Calculated properties

compound & symmetry & case & observed & functional & remark & result \\
\hline
ordered Zn$_{0.5}$Cd$_{0.25}$Hg$_{0.25}$S$_{0.75}$Se$_{0.25}$ & Amm2 & - & - & HSE06 hybrid DFT & - & computed band-gap energy 1.6 eV \\
Mg4SiGe & R-3m & - & - & GGA-PBEsol & - & bulk modulus K 55 GPa \\
Cu$_{2}$CdSiSeSTe$_{2}$ & P1 & - & - & rev-vdW-DF2 & doubtful: it includes the strain energy of another functional's geometry & E$_{f}$ -0.3 eV/atom \\
WP & P63/mmc & started as wurtzite & - & rSCAN & doubtful: it includes the strain energy of another functional's geometry & E$_{f}$ 0.2 eV/atom \\
MgHg3S4 & C2/m & - & - & HSE06 hybrid DFT & - & computed band-gap energy 1.3 eV \\
β-GaSe & P63/mmc & - & volume = 24.24 Å³/atom (diffraction) & r²SCAN+D3(BJ)-ATM & - & mean atomic volume 25 Å^3/atom \\
ordered AlP$_{0.2}$As$_{0.2}$Sb$_{0.6}$ & Imm2 & at 1 GPa & - & HISS+SOC & - & mean atomic volume 25 Å^3/atom \\
Cs$_{2}$MgH$_{4}$ & I4/mmm & - & - & GGA-PBEsol & - & E$_{f}$ -0.3 eV/atom \\